Simulation summary

InAlP2 (space group P-4m2), neutral phosphorus antisite on the aluminum site (P(Al)), 32-atom cell by GGA-PBEsol → mean radial displacement of the defect's first coordination shell (positive outward) 0.027 Å, maximum atomic displacement in the host lattice 0.036 Å
In3GaSbN3 (space group Pm) by r²SCAN (remark: doubtful: it includes the strain energy of another functional's geometry) → formation energy referenced to the Pm phases of In3GaN4 and In3GaSb4 241.0 meV/atom
MgCdSe2 (space group P3m1), antimony incorporated on the cadmium sublattice (Sb(Cd)), 1 in 9 by GGA-PBE → length of lattice vector a 4.339 Å, unit-cell parameter c 7.079 Å, avg. dopant–NN distance (4 neighbors) 2.899 Å, volume change per atom 1.785 %
Si6C5Ge (space group Pmm2) by LDA → computed bandgap 0.00 eV
In2GaAs2Sb (space group P3m1), neutral missing antimony atom (V(Sb)), 24-atom cell, from the pure elements by GGA-PBEsol (remark: doubtful: it includes the strain energy of another functional's geometry) → E_f 1.91 eV
Ge2SnSiO8 (space group Immm), neutral missing oxygen atom (V(O)) (next to 1 Ge, 1 Si and 1 Sn), 36-atom cell, from the pure elements by r²SCAN (remark: doubtful: it includes the strain energy of another functional's geometry) → E_f 5.01 eV
HfSn3O8 (space group Immm) by GGA-PBEsol → V/N 12.3 Å^3/atom
V2SiN2S2 (space group P-6m2), under -2.4% of biaxial strain in the (0001) plane (on the ordered crystal's own axes) by r²SCAN0 → computed largest gap near E_F 1.014 eV, computed energy gap between occupied and unoccupied states 1.014 eV
In2PSb (11-20) surface (space group R-3m), 8.0 Å film by r²SCAN → vacuum work function 4.21 eV
K4CdAsP (space group R3m) by PET-OMat-S (machine-learned potential) → bulk modulus 15 GPa
Ti2SeS (space group Imm2), (100) surface, 9.9 Å film by GGA-PBEsol → electronic density of states near the Fermi level (within about 0.2 eV) 0.833 states/eV per atom
Hf2ZrS4Se2 (space group C2/m) by PBE+D3(BJ) → average layer spacing d_avg 5.879 Å
CdSnI3Br (space group Cm) by rev-vdW-DF2 → V/N 36.9 Å^3/atom
beta-H2CdO2 by PBE+D3(BJ) → V/N 10.0 Å^3/atom; vs experimental value: H2CdO2 (Cm): volume = 9.85 Å³/atom (diffraction)
BN (space group P-6m2), sheet, 2 layers by vdW-DF-cx (remark: doubtful) → E_vac − E_VBM 5.98 eV
Rh3Co2Ni (space group R32) by rSCAN → total magnetic moment per atom 1.20 μB/atom
GeTiO4 (1 0 0) surface (space group P-421m), 4.6 Å film by rigid-ion Morse (force field) → surface energy 1.91 J m-2
Fe3Sn (0001) surface (space group P63/mmc), 8.5 Å film by GGA-PBE → electronic density of states near the Fermi level (within about 0.2 eV) 0.793 states/eV per atom, spin polarization near the Fermi level -33.09 %, maximum spin magnetic moment on a single atom 2.464 Bohr magnetons
InGaZnO4 (space group Imma), neutral missing oxygen atom (V(O)) (next to 1 Ga, 2 In and 1 Zn), 28-atom cell, from the pure elements by LDA (remark: doubtful: it includes the strain energy of another functional's geometry) → E_f 4.75 eV
InGa2As3 (space group P3m1) by GGA-PBE → V/N 25.8 Å^3/atom
SnSi2Ge3 (space group P3m1), bismuth incorporated on the germanium sublattice (Bi(Ge)) (next to 4 Si), 1 in 12 by r²SCAN+rVV10 (remark: doubtful: it includes the strain energy of another functional's geometry) → energy of substitution 1.37 eV
Mn2RuPtP2 (1 0 0) surface (space group Pmn21), 5.4 Å film by r²SCAN → vacuum work function 4.62 eV
HfTa2Nb2C5 (space group Cm), boron incorporated on the carbon sublattice (B(C)) (next to 3 Nb and 3 Ta), 1 in 15 by r²SCAN → energy of substitution 0.08 eV
AlAs, (11-20) film, about 9 Å thick by GGA-PBE → electronic density of states near the Fermi level (within about 0.2 eV) 0.250 states/eV per atom
WRuP2 (space group Pmn21) by PET-MAD-S 1.6 (machine-learned potential) → lowest optical-branch frequency at the BZ center (negative for an imaginary mode) 96.29 cm^-1
GeGa2Te4 (space group R3m), 2D form, 1 layer by rVV10 (remark: doubtful) → cleaving energy 0.43 J m-2
CuZnO2 (space group P3m1), neutral missing oxygen atom (V(O)) (next to 1 Cu and 3 Zn), 36-atom cell, from the pure elements by GGA-PBEsol → E_f 2.79 eV
ferroelectric NaNO2, neutral missing oxygen atom (V(O)), 32-atom cell by LDA → computed largest gap near E_F 1.654 eV, computed energy gap between occupied and unoccupied states 0.414 eV; vs experimental value: undoped NaNO2 (Imm2): optical gap = 3.22 eV (77 K, optical absorption onset)
MgZnSe2 (space group P4/mmm) by GGA-PBE → electronic density of states near the Fermi level (within about 0.4 eV) 0.116 states/eV per atom
PtNi2Cu2Al5 (space group P3m1), neutral native nickel interstitial (Ni(i)), 30-atom cell, from the pure elements by AM05 (remark: doubtful: it includes the strain energy of another functional's geometry) → E_f -0.98 eV
HfTiSi2 (1 1 0) surface (space group Pmc21), 9.0 Å film by GGA-PBE → electronic density of states near the Fermi level (within about 0.2 eV) 0.753 states/eV per atom
hexagonal close-packed Tc (10-10) surface, 14.1 Å film by r²SCAN+rVV10 (remark: doubtful) → electronic density of states near the Fermi level (within about 0.2 eV) 0.993 states/eV per atom